C16H16O6 (P-1): theory against experiment

Volume
- calculated, r²SCAN+rVV10: 8.75 Å³/atom
- expt.: 9.77 Å³/atom (296 K, diffraction)